[r2SCAN meta-GGA] NbAs2 (C2/m), -1% biaxial strain in the (100) plane: E_strain = 3.248 meV per atom, average of the two in-plane principal stresses (tension taken as positive) = -2.760 GPa
[HSE06@PBE] InAlPAs (Cm): theoretical VBM–CBM gap = 1.8 eV
[PET-OMat-S+D3(BJ) (machine-learned potential)] ZrMnRhGe (F-43m), in the TiMnRhGe lattice: vL (polycrystal) = 6.992 km/s, vt (polycrystal) = 3.532 km/s, Debye temperature ΘD from the average sound velocity = 502.3 K
[PET-MAD-S 1.6 (machine-learned potential)] ordered ZnSe0.5Te0.5 (P-4m2): volume per atom = 26 Å³/atom
[GLLB-SC] β-tridymite SiO2, +1.2% [1-100]/[0001] shear strain: theoretical minimum direct energy gap = 10.18 eV; vs observed: unstrained SiO2 (P42/mnm): optical gap = 8.75 eV (single crystal, 290 K, optical absorption threshold)
[r2SCAN+D3(BJ)] Hf2PtS2Se4 (Cm), -2% uniaxial strain parallel to [001]: volume per atom = 23 Å³/atom
[rev-vdW-DF2] AgGaSTe (R3m): volume per atom = 24 Å³/atom
[DFT (PBEsol)] Cr8Pt (I4/mmm), in the V8Pt lattice: DOS within ~0.2 eV of EF = 1.180 states/eV per atom, GH = 58.15 GPa, VRH Young's modulus = 154.9 GPa, C11 = 241.1 GPa, C12 = 109.9 GPa, C13 = 104.3 GPa
[r2SCAN meta-GGA] In2NP (P3m1), P3m1 order with 12% unlike pairs: formation energy from the elements = -0.1 eV per atom
[r2SCAN meta-GGA] Ta4BC (P4/mbm): formation energy from the elements = -0.4 eV per atom
[rVV10] C5H10N2NiO8 (P-1), pressure: 2 GPa: lowest optical phonon frequency at Γ (imaginary shown as negative) = 56.75 cm-1
[r2SCAN meta-GGA] HfTaSi2C4 (P3m1): volume per atom = 13 Å³/atom
[rMS-RPBEl] Au3Ge (Pmmn): DOS within ~0.2 eV of EF = 0.278 states/eV per atom
[rev-vdW-DF2] Si9C7 (R3m): volume per atom = 12 Å³/atom
[HSE06 hybrid DFT] MgIn2O4 (Cmce), in the MgLa2O4 lattice: theoretical minimum direct energy gap = 1.584 eV
[EAM (force field)] Cu3Al (P63/mmc): volume per atom = 12 Å³/atom